LaRuN2 (P3_121) | rSCAN | electronic density of states near the Fermi level (within about 0.4 eV) 0.591 states/eV per atom
CsCrTeO6 (P312), P = 5 GPa | HSE06 hybrid DFT | lattice constant a 5.049 angstrom | cell parameter along the c axis 6.284 angstrom | ρ_calc 4.890 g/cc | avg. NN distance r_NN 1.968 angstrom | ⟨d_NN⟩ (Cs site, 6-fold coordination) 2.913 angstrom
In4GaN4Sb (R3m) | r2SCAN+rVV10 | cell volume per atom 17.6 A^3/atom
Zn4SSePo2 (I-42m), +1% uniaxial strain along [110] | DFT (PBEsol) | strain energy per atom 0.458 meV atom⁻¹ | σ_uniaxial (tensile > 0) 0.651 GPa
Ta2Se5 (Pmmn) | r2SCAN+rVV10 | cell volume per atom 31.8 A^3/atom
BaHSeI (P63mc) | r2SCAN meta-GGA | cell volume per atom 35.9 A^3/atom
Cd2Ti2SnO8 (C2/m) | r2SCAN+rVV10 | m_h* (harmonic average over directions) 1.423 mₑ
ScP (P6_3/mmc), wurtzite starting geometry | RPA@r2SCAN | ΔE relative to the NiAs-type structure 159.4 meV atom⁻¹
CoNiCu (P3m1) | vdW-DF-cx | magnetic moment per atom 0.71 Bohr magnetons per atom
Na3CrI6 (P-31c) | r2SCAN+rVV10 (remark: doubtful: it includes the strain energy of another functional's geometry) | E_form -1.33 eV per atom
Pt4CoNi5 (P4/mmm) | DFT (PBEsol) (remark: without LO-TO splitting) | highest optical phonon frequency at Γ 254 cm⁻¹
BaSrCaRuO6 (F-43m) | r2SCAN+rVV10 (remark: not the ground state) | magnetic moment per atom 0.20 Bohr magnetons per atom
TiNi6Si (P4/mmm) | WC | cell volume per atom 10.9 A^3/atom
Cu2InAlO4 (P2/m), P = 1.5 GPa | MACE-MPA-0 (machine-learned potential) | cell volume per atom 12.1 A^3/atom
Au3AgIn2 (P3m1) | optB88-vdW | electronic density of states near the Fermi level (within about 0.2 eV) 0.317 states/eV per atom
Cd6S2SeTe3 (Cm), +2% biaxial (001) strain at constant perpendicular cell length | Stillinger-Weber (force field) | strain energy per atom 8.191 meV atom⁻¹ | average of the two in-plane principal stresses (tension taken as positive) 2.138 GPa
fcc Ar, P = 4 GPa | r2SCAN+rVV10 | cell volume per atom 25.3 A^3/atom
Mn2CoSi3 (Cmmm) | DFT (PBEsol) (remark: not the ground state) | electronic density of states near the Fermi level (within about 0.2 eV) 0.741 states/eV per atom | spin polarization near the Fermi level -42.47 % | maximum atom-resolved spin moment 1.647 μ_B | magneto-crystalline anisotropy energy per atom (positive values indicate an easy axis) -0.024 meV atom⁻¹ | K_MCA (> 0 for an easy axis) -0.290 MJ/m³ | orbital part of the moment on the most strongly magnetic element 0.020 μ_B
C18H10F3NO6S4 (P-1), P = 2 GPa | rVV10 | cell volume per atom 10.4 A^3/atom [experiment: C18H10F3NO6S4 (P-1) at ambient pressure: volume 11.74 Å³/atom (300 K, diffraction)]
ordered W0.5Mo0.5O3 (R3m) | vdW-DF-C09 | m_h* (harmonic average over directions) 1.582 mₑ
FeSbO4 (I4_1md), ferromagnetically ordered | r2SCAN meta-GGA | cell volume per atom 10.8 A^3/atom
NbOCl2 (C2/m) | DFT-LDA (remark: doubtful: it includes the strain energy of another functional's geometry) | E_form -2.21 eV per atom [experiment: NbOCl2 (C2): formation enthalpy -774 kJ/mol, or -2.005 eV/atom (298 K)]
MnF3 (Pm-3m), spins antiparallel between neighbouring (111) planes | OFR2 | magnetic moment per atom 0.00 Bohr magnetons per atom
C8H5NiS5 (P2_1), P = 3 GPa | DFT (PBEsol) | magnetic moment per atom 0.05 Bohr magnetons per atom
Ni3Al (Cmmm) | LDA+SOC (remark: doubtful: it includes the strain energy of another functional's geometry) | ΔE (vs. Pm-3m phase) 69.97 meV atom⁻¹
Ta5Nb3Mn4In4 (I4mm) | vdW-DF2 | cell volume per atom 18.4 A^3/atom
MgCuInTe3 (Cm) | HSE06 hybrid DFT | cell volume per atom 31.7 A^3/atom
CSe2 (P4_2/mnm), P = 2 GPa | mBJ | theoretical minimum direct band gap 2.087 eV
BeHgSnSe4 (I-4) | PBEsol+D3(BJ) | theoretical minimum direct band gap 0.657 eV
ZrSe3 (P2_1/m), (001)-plane biaxial strain: +2% | HSE03 | theoretical minimum direct band gap 1.369 eV
PbB2ZrO6 (R-3), P = 4 GPa | DFT-LDA | cell volume per atom 11.6 A^3/atom
PNO2F6 (C2/m), at 1 GPa | r2SCAN+D3(BJ) | theoretical minimum direct band gap 4.078 eV